formula & symmetry & system & method & remark & result & measured \\
\hline
BC8 germanium & - & biaxial ε∥ = -3%, (111) plane & PET-OMat-S (machine-learned potential) & - & average volume per atom 20.9 Å3/atom & unstrained Ge (Fd-3m): volume = 22.64 Å³/atom (298 K, diffraction) \\
AuCrTe2 & P-3m1 & (11-20)-plane biaxial strain: +2%, cell clamped out of plane & PBE & - & total magnetic moment per atom 0.80 Bohr magnetons per atom & - \\
Mg4SnN4 & P-43m & - & PBE & - & bulk elastic modulus 109 GPa & - \\
NaInTe2 & I4/mcm & external pressure of 0.5 GPa & HSE06@PBE & - & calculated minimum direct band gap 1.476 eV & - \\
PbAl2TiO6 & P4/mmm & constrained to the PbAl2HfO6 lattice & HSEsol & - & calculated minimum direct band gap 1.774 eV & - \\
cubic vanadium monoxide & - & - & r2SCAN & - & total magnetic moment per atom 0.00 Bohr magnetons per atom & - \\
Cu2ZnSnSe4 (CZTSe) & I-42m & biaxial ε∥ = +1.5%, (001) plane & PBEsol & - & strain-induced change in total energy 1.879 meV per atom; half-trace of the in-plane stress tensor (compression negative) 0.869 GPa & - \\
Nb3TiN4 & P-6m2 & biaxial ε∥ = -3%, (0001) plane & LDA & - & near-Fermi-level density of states (DOS, window half-width ≈ 0.2 eV) 0.322 states/eV per atom & - \\
MoFe & Cmme & under uniaxial strain of +1% in the [100] direction & LDA & - & total magnetic moment per atom 1.04 Bohr magnetons per atom & - \\
2H-WSe2 & P63/mmc & at 3 GPa & LDA (VWN) & - & calculated minimum direct band gap 1.622 eV & WSe2 (2H, P63/mmc) at ambient pressure: smallest direct gap = 1.78 eV (single crystal, 117 K, A exciton series limit, n = 2 to 5, thickness above 200 nm, exciton absorption series) \\
LaYO3 & P3m1 & - & GW (G0W0 from PBE) & - & calculated band-gap energy 5.70 eV & - \\
WS3 (tungsten trisulfide) & Pm-3m & - & LDA & - & bulk elastic modulus 110 GPa & - \\
SiSn & I-4m2 & - & PBEsol & - & near-Fermi-level density of states (DOS, window half-width ≈ 0.2 eV) 0.401 states/eV per atom; average Fermi velocity 12.57 10⁵ m/s & - \\
CdSbSe3 & C2/m & - & revPBE+D3(BJ) & - & me* 0.12 m_0 & - \\
ordered MoS0.5Se1.5 & - & two-dimensional (2D) nanosheet, +0.75% in-plane biaxial strain & PBEsol & - & strain-induced change in total energy 1.579 meV per atom; average in-plane stress (tensile positive) 1.101 N/m & - \\
Ni2WSn & Fm-3m & - & SevenNet-l3i5 (machine-learned potential) & - & lowest zone-center optical phonon frequency (negative if imaginary) 105.0 cm⁻¹ & - \\
MnPd & R-3m & - & PBEsol & not the ground state; doubtful & average Fermi velocity 4.745 10⁵ m/s & - \\
Au5Bi & R32 & under uniaxial strain of +1.6% in the [1-100] direction & PBE+D3 & - & near-Fermi-level density of states (DOS, window half-width ≈ 0.2 eV) 0.243 states/eV per atom; strain-induced change in total energy 0.084 meV per atom; σ (uniaxial, tension positive) 0.021 GPa & - \\
Ti2NbVO8 & Cm & - & PET-OMat-S+D3(BJ) (machine-learned potential) & - & lowest zone-center optical phonon frequency (negative if imaginary) 88.67 cm⁻¹ & - \\
In2Ga2SbBi3 & Pm & biaxial ε∥ = -1.2%, (001) plane & PBEsol & doubtful & near-Fermi-level density of states (DOS, window half-width ≈ 0.2 eV) 0.311 states/eV per atom & - \\
ScTeCl & - & sheet, +2% uniaxial strain along a shortest lattice vector & LDA & - & mh* (harmonic average over directions) 1.543 m_0 & - \\
MnPdPt2 & P4mm & - & MACE-MPA-0 (machine-learned potential) & - & bulk elastic modulus 189 GPa & - \\
BaSrHf2O6 & Imm2 & - & PBE & doubtful & me* 0.56 m_0 & - \\
ordered HfSe1.75Te0.25 & Cm & constrained to the Pt4Se7Te lattice & HSE06 & - & calculated band-gap energy 0.00 eV & - \\
TaGa3 & I4/mmm & external pressure of 3 GPa & PBE & - & volume change -2.173 % & - \\
C3Ge2Si & P3m1 & - & MACE-MPA-0 (machine-learned potential) & - & E_f 0.18 eV/atom & - \\
In3GaAsSb3 & Cm & under uniaxial strain of -1.5% in the [100] direction & PET-OMat-S (machine-learned potential) & - & average volume per atom 32.7 Å3/atom & - \\
α-Si3N4 & P31c & -2% biaxial strain in the (0001) plane & PBEsol & - & mh* (harmonic average over directions) 1.520 m_0; half-trace of the in-plane stress tensor (compression negative) -9.585 GPa & - \\
ordered Ge2.5Si0.5N4 & R-3m & under uniaxial strain of -3.6% in the [1-100] direction & r2SCAN & - & average volume per atom 9.4 Å3/atom & - \\
ordered NiGe0.5Si0.5 & Pmc21 & under uniaxial strain of +3% in the [001] direction & MACE-MPA-0 (machine-learned potential) & - & average volume per atom 12.9 Å3/atom & - \\
CaMg2Bi2 & P-3m1 & +1% uniaxial strain along [1-100], other dimensions held & r2SCAN & without LO-TO splitting & top zone-centre optical mode 239 cm⁻¹ & - \\
Cs2LaYZn2Te6 & C2/m & +2% uniaxial strain along [001], other dimensions held & PET-OMat-S (machine-learned potential) & - & strain-induced change in total energy 2.249 meV per atom; σ (uniaxial, tension positive) 0.901 GPa & - \\